berlinite (AlPO4) (P3121) (+0.8% biaxial strain in the (0001) plane) was studied in CHGNet 0.3.0+D3(BJ) (machine-learned potential), where its V/N equals 13 Å³/atom. When unstrained AlPO4 (P3221) is measured, the volume is 12.88 Å³/atom (298 K, diffraction).
Within DFT (r2SCAN), Ba3ZnTa2O9 (P-3m1) is found to have an electron band mass of 0.84 m_0.
Within PBE+U, orthorhombic ordered W0.75Mo0.25O3 (No. 38) (remark: doubtful) is found to have a hole eff. mass (directional harmonic avg.) of 1.646 m_0.
cubic VAgKF6 (No. 216) was studied in PET-OMat-S (machine-learned potential), where its longitudinal wave velocity of the polycrystalline aggregate equals 3.944 km/s, its transverse wave speed cT in a polycrystalline solid equals 1.810 km/s and its Debye temperature from elastic constants equals 232.2 K.
tetragonal Al7SrBaGe (No. 99) (+1% equibiaxial strain in (001)) was studied in DFT-PBE, where its V/N equals 23 Å³/atom.
Within PET-OMAD-S (machine-learned potential), monoclinic Sn2AlAgK4 (No. 12) is found to have a V/N of 34 Å³/atom.
Within PBE+U, tetragonal MnLi2Na4O4 (No. 137) is found to have a largest local spin magnetic moment μ_spin of 4.540 Bohr magnetons.
orthorhombic SnTiBa2O6 (No. 25) was studied in optB88-vdW (remark: doubtful: it includes the strain energy of another functional's geometry), where its E_form equals -3.0 eV per atom.
Within DFT-PBE, monoclinic VTi2HfS8 (No. 10) is found to have a near-Fermi-level density of states (DOS, window half-width ≈ 0.4 eV) of 0.325 states/eV per atom, a near-EF spin polarization of 50.24 % and a largest local spin magnetic moment μ_spin of 0.914 Bohr magnetons.
hexagonal ordered Ta0.5Nb0.5Co2 (No. 187) was studied in PET-OMat-S (machine-learned potential) (remark: without LO-TO splitting), where its ω_max(Γ) equals 356 cm^-1.
zeta-Fe2N-type W2C was studied in DFT (r2SCAN), where its V/N equals 12 Å³/atom.
Within rigid-ion Morse (force field), orthorhombic TiGe3O8 (No. 65) is found to have a V/N of 10 Å³/atom.
Within DFT-PBEsol, rutile-type CaBr2 (No. 136) ([110] axis strained by +2%, remaining dimensions unchanged) is found to have a hole eff. mass (directional harmonic avg.) of 1.676 m_0, a strain-induced change in total energy of 2.110 meV per atom and a uniaxial normal stress (compression negative) of 1.081 GPa.
Within HSE06@PBE, ZnSnO2 (P4mm) is found to have a calculated band gap Eg of 2.3 eV.
Within DFT-PBEsol, monoclinic AlGa2YN4 (No. 6) is found to have an electron band mass of 0.19 m_0.
monoclinic GeSi2N4 (No. 9) was studied in PBE+D3(BJ), where its electron band mass equals 0.49 m_0.
Cd5Zn5S2Te8 (Cm) (+2% biaxial strain in the (100) plane, other dimensions held) was studied in Stillinger-Weber (force field), where its strain-induced change in total energy equals 8.761 meV per atom and its mean in-plane normal stress in the tension-positive convention equals 2.332 GPa.
monoclinic ZrSnGe2Si2N8 (No. 6) (-1.5% equibiaxial strain in (010)) was studied in r2SCANh, where its calculated band gap Eg equals 3.1 eV.
Within DFT-PBE, GaAlAsSb (P3m1) is found to have a length of lattice vector a of 4.225 Å, a cell parameter along the c axis of 13.89 Å, a mass per unit volume of 4.537 g/cc and a ⟨dNN⟩ of 2.556 Å.
Within DFT-PBEsol, orthorhombic AgMgN (No. 62) (+1.6% uniaxial strain parallel to [100]) is found to have a near-Fermi-level density of states (DOS, window half-width ≈ 0.4 eV) of 0.173 states/eV per atom, a strain-induced change in total energy of 0.699 meV per atom and a uniaxial normal stress (compression negative) of 1.058 GPa.
Within r2SCAN+D3(BJ), Mg3H4O5 (P-3m1) (-2% uniaxial strain along [1-100]) is found to have an electron band mass of 0.46 m_0.
orthorhombic InAgSeTe (No. 24) (-0.8% equibiaxial strain in (001)) was studied in DFT-PBE, where its strain-induced change in total energy equals 0.490 meV per atom and its mean in-plane normal stress in the tension-positive convention equals -0.293 GPa.
Within DFT-PBEsol, tetragonal PbHgNiFe (No. 99) is found to have a calculated band gap Eg of 0.0 eV.
monoclinic Hg4SSe2Te (No. 8) was studied in Stillinger-Weber (force field), where its Hill-averaged shear modulus GH equals 18.08 GPa, its polycrystalline Young's modulus (Hill) equals 48.60 GPa, its ν (Hill average) equals 0.344, its longitudinal wave velocity of the polycrystalline aggregate equals 3.060 km/s, its transverse wave speed cT in a polycrystalline solid equals 1.492 km/s and its Debye temperature from elastic constants equals 163.1 K.
Within DFT-PBE, tetragonal GaInPAs (No. 115) (-3.6% equibiaxial strain in (110)) is found to have an ε⊥ (normal to the (110) plane) of 3.379 %.
Within DFT-PBE, Na2Li2Se3O (P3m1) is found to have a mass per unit volume of 3.166 g/cc, a ⟨dNN⟩ of 2.494 Å, a length of lattice vector a of 4.389 Å, a cell parameter along the c axis of 9.834 Å and a first-shell ⟨d⟩ at the O site of 1.874 Å.
monoclinic AsB3 (No. 8) was studied in optB88-vdW (remark: doubtful: it includes the strain energy of another functional's geometry), where its E_form equals 0.6 eV per atom.
HfN (P-6m2) was studied in DFT (r2SCAN) (remark: doubtful), where its ⟨vF⟩ equals 3.463 10⁵ m/s.
Within DFT-PBE, rock-salt SrTe (Fm-3m) (-2.4% uniaxial strain along [001]) is found to have a strain-induced change in total energy of 5.618 meV per atom and a uniaxial normal stress (compression negative) of -2.029 GPa.
Within DFT-PBEsol, CrTaNb4N6 (P3m1) is found to have a total magnetic moment per atom of 0.0 μB/atom.
trigonal LiNa2ClBr2 (No. 156) was studied in DFT-PBE, where its mass per unit volume equals 2.887 g/cc, its ⟨dNN⟩ equals 2.837 Å, its length of lattice vector a equals 4.054 Å, its cell parameter along the c axis equals 10.03 Å and its mean Li-site bond distance (CN = 6) equals 2.766 Å.
α-GeTe (No. 160) (pressurized to 3 GPa) was studied in DFT (LDA), where its V/N equals 25 Å³/atom. When GeTe (Fm-3m) at ambient pressure is measured, the volume is 27.27 Å³/atom (diffraction).